Calculated properties

Compound & Space group & System & Theory & Remark & Result & measured \\
\hline
In2AlN3 & P63mc & - & GGA-PBE & - & lattice constant a 3.419 Å; lattice constant c 16.82 Å; density 5.823 g/cm³; mean distance to the nearest neighbour 2.035 Å & - \\
Al5P3As2 & R3m & - & SevenNet-l3i5 (machine-learned potential) & - & elastic constant C44 31.89 GPa & - \\
HS & P6$_{3}$mc & - & LDA & - & volume 11.7 Å³/atom & - \\
ordered Sc$_{0.5}$In$_{0.5}$N & P4/mmm & - & r²SCAN & - & volume 12.1 Å³/atom & - \\
MnP-type PdSi & - & - & GGA-PBE & - & energy of formation -0.54 eV/atom & formation enthalpy = -54 kJ/mol, or -0.28 eV/atom \\
δ-TiH$_{2}$ & - & - & PET-MAD-S 1.6 (machine-learned potential) & without LO-TO splitting & top optical phonon 1326 cm-1 & - \\
ordered GaP$_{0.5}$As$_{0.5}$ & P3m1 & - & PBE+D3(BJ) & - & lowest optical phonon at the zone centre (negative if imaginary) 61.33 cm⁻¹ & - \\
rock-salt TiC & - & (111) in-plane biaxial strain of +2% & PET-OMat-S (machine-learned potential) & - & volume 10.5 Å³/atom & unstrained TiC (Fm-3m): volume = 10.13 Å³/atom (diffraction) \\
Zr$_{2}$Pt$_{2}$Te$_{3}$Se$_{5}$ & - & free-standing 2D crystal & PW91 & doubtful & work function 4.74 eV & - \\
WSeTe & - & free-standing 2D crystal, biaxial strain ε$_{∥}$ = +1.2% & HSE06@PBE & - & calculated smallest direct gap 1.639 eV & - \\
beta-cristobalite SiO$_{2}$ & I$\bar{4}$2d & (001) in-plane biaxial strain of +1.5% & GGA-PBE & - & calculated band gap 5.63 eV & unstrained SiO2 (phase not stated): band gap = 8.8 eV \\
cubic WO$_{3}$ & - & (001) in-plane biaxial strain of -1% & GGA-PBE & - & energy relative to the unstrained cell 6.640 meV/atom; mean in-plane stress, positive in tension -6.959 GPa & - \\
MnFeCoPd & P4mm & - & RPBE & - & net moment 0.00 μB/atom & - \\
tungsten tantalum telluride (WTaTe$_{4}$) & - & free-standing 2D crystal, biaxial strain ε$_{∥}$ = +0.75% & GGA-PBE & - & density of states within about 0.2 eV of the Fermi level 0.331 states/eV per atom; mean in-plane stress, positive in tension 0.811 N/m & - \\
delta-WN & - & +0.8% axial strain in the [1$\bar{1}$00] direction & LDA & - & density of states within about 0.2 eV of the Fermi level 0.480 states/eV per atom; mean Fermi velocity 7.402 10⁵ m/s; energy relative to the unstrained cell 1.141 meV/atom; uniaxial stress, positive in tension 4.567 GPa & - \\
potassium chloride (KCl) & - & under an applied pressure of 3 GPa & r²SCAN & - & lattice constant a 6.051 Å; density 2.235 g/cm³; mean distance to the nearest neighbour 3.026 Å; shortest distance from Cl to its first shell of neighbours 3.026 Å; longest distance from Cl to its first shell of neighbours 3.026 Å; change in volume -10.92 % & KCl (Fm-3m) at ambient pressure: a = 6.28 Å (298 K, x-ray diffraction); KCl (sylvite, Fm-3m) at ambient pressure: density = 2 g/cm³ \\
β-CdH$_{2}$O$_{2}$ & - & +1.5% axial strain in the [11$\bar{2}$0] direction & r²SCAN+rVV10 & - & volume 9.8 Å³/atom & unstrained CdH2O2 (Cm): volume = 9.85 Å³/atom (diffraction) \\
LiAlPtSn intermetallic & F$\bar{4}$3m & fixed LiMgPtSn cell & GGA-PBEsol & - & density of states within about 0.2 eV of the Fermi level 0.253 states/eV per atom; mean Fermi velocity 7.235 10⁵ m/s; shear modulus (Hill average) 17.37 GPa; Young's modulus (Hill average) 49.07 GPa; elastic constant C11 107.9 GPa; elastic constant C12 86.01 GPa & - \\
barium scandium hafnium oxide (BaSc$_{2}$HfO$_{6}$) & P4/mmm & - & GGA-PBE & - & energy of formation -2.84 eV/atom & - \\
alpha-Li$_{2}$O & - & (001) in-plane biaxial strain of +2.4% & GGA-PBE & - & static permittivity 8.4 & unstrained Li2O (Fm-3m): static permittivity = 6 (at 7-15 GHz, before irradiation, microwave cavity perturbation) \\
platinum nickel silicide (PtNiSi$_{2}$) & Pmc2$_{1}$ & - & r²SCAN & - & density of states within about 0.4 eV of the Fermi level 0.243 states/eV per atom & - \\
niobium titanium carbide (NbTiC$_{2}$) & R$\bar{3}$m & - & LAK & - & volume 11.1 Å³/atom & - \\
CaPd2As2 & I4/mmm & -4.5% biaxial strain in the (001) plane, other dimensions held & PET-OMat-S (machine-learned potential) & without LO-TO splitting & top optical phonon 281 cm-1 & - \\
SbI$_{3}$Cl$_{8}$ & P$\bar{1}$ & - & optB88-vdW & doubtful & mean electron mass 2.03 m_e & - \\